Calculated properties

Formula & Space group & Case & experimental value & Functional & Remark & Result \\
\hline
ZnO & P3m1 & - & ZnO (P63mc): volume 11.90 Å³/atom (293 K, diffraction) & PET-MAD-S 1.6 (machine-learned potential) & - & cell volume per atom 12 Å^3/atom \\
Ru2MoNiAl4 & P4mm & - & - & AM05 & doubtful: it includes the strain energy of another functional's geometry & ΔE_f -0.5 eV atom⁻¹ \\
Cu₂InGa₄ & C2/m & at the lattice parameters of Ag₂InGa₄ & - & optB88-vdW & - & density of states within about 0.2 eV of the Fermi energy 0.379 states/eV per atom \\
RbNaCuP & P21/m & - & - & mBJ & - & conduction-band effective mass 0.36 m0 \\
ScInO₃ & P2/m & - & - & DFT-HSE06 & - & conduction-band effective mass 0.56 m0 \\
HfV₂SnS₈ & P2/m & antiferromagnetic order between adjacent (001) planes & - & rVV10 & - & magnetic moment per atom 0.0 Bohr magnetons per atom \\
Ba3B2Cr3O12 & P-62m & - & - & PBE+U & - & cell volume per atom 13 Å^3/atom \\
BaIrPb & P4/nmm & - & - & PET-MAD-S 1.6 (machine-learned potential) & - & lowest zone-center optical phonon frequency (negative if imaginary) 35.30 cm-1 \\
LiSrH₃ & Pm-3m & at the lattice parameters of LiBaH₃ & - & HSE06@PBE & - & computed electronic band gap 2.8 eV \\
Ag₅Al₂ & C2/c & - & - & DFT-r2SCAN & - & computed electronic band gap 0.0 eV \\
CdTiGa₂ & P4/mmm & - & - & DFT-HSE06 & without LO-TO splitting & ω_max(Γ) 243 cm-1 \\
CB₄Cl₆O & R3m & +3% [0001]/[11-20] shear strain & - & r2SCAN+D3(BJ) & - & energy difference ΔE with respect to the unstrained lattice 0.232 meV atom⁻¹; σ_shear 0.114 GPa \\